Calculated properties

- ε-MoO3: HSE06 calculated minimum vertical gap between the valence and conduction bands 4.26 eV; vs observed: MoO3 (orthorhombic alpha-MoO3, Pnma): smallest direct gap 3.2 eV (nanostructure, diffuse reflectance spectroscopy)
- Bi2AlI5 (C2/m): HSE06 calculated minimum vertical gap between the valence and conduction bands 1.63 eV